VWAl(11-20) surface (P3m1), d_slab = 10.8 Å; MS0; calculated band gap: 0.00 eV
Ca2MgPd2 (Immm); r2SCAN; calculated band gap: 0.00 eV
LaIrAl3(100) surface (I4mm), d_slab = 4.3 Å; r2SCAN+D3(BJ); calculated band gap: 0.00 eV
Mg3Ga(10-11) surface (R-3m), d_slab = 10.4 Å; HSE06; calculated band gap: 0.00 eV
BaLaPd2P2 (P-3m1); HSE06; calculated band gap: 0.00 eV
RhZnSb(110) surface (F-43m), d_slab = 4.3 Å; MVS; calculated band gap: 0.00 eV
Li3UO4 (I4/mmm), (100) surface, 11.1 Å film; HSE06 (remark: doubtful: the result may owe much to the strain of another method's geometry); calculated band gap: 1.79 eV
Fe5PtPd3Ni(110) surface (P4mm), d_slab = 3.7 Å; HSE03; calculated band gap: 0.00 eV
Ca2AuO2Br(11-20) surface (R-3m), d_slab = 7.5 Å; HSE06; calculated band gap: 3.65 eV
MgZnSi2Sb2As2 (C2); ωB97X; calculated band gap: 5.12 eV
Cs2CuBrCl6(100) surface (I4/mmm), d_slab = 7.5 Å; r2SCAN; calculated band gap: 0.99 eV
LaScPd10Ge4 (C2/m); optB88-vdW; calculated band gap: 0.00 eV
Sb2SSe2 (R3m); r2SCAN+D3(BJ); calculated band gap: 0.53 eV; vs experiment: Sb2SSe2 (alloy, Pnma): band gap 1.25 eV (nanostructure, optical absorption)
Ba4PBiO(100) surface (I4mm), d_slab = 5.1 Å; HISS+SOC; calculated band gap: 0.78 eV
CaScHf2N4 (Imma); HISS; calculated band gap: 0.00 eV
Ti2Ru (I4/mmm); HSE06; calculated band gap: 0.00 eV